Computed values

Q: What does PET-OMAD-S (machine-learned potential) give for SiSe$_2$ [I$\bar{4}$2d, No. 122]?
A: The formation energy is -0.41 eV/atom.
Measurements on SiSe2 (Ibam) find a formation enthalpy of -180 kJ/mol (298 K, thermochemical tables).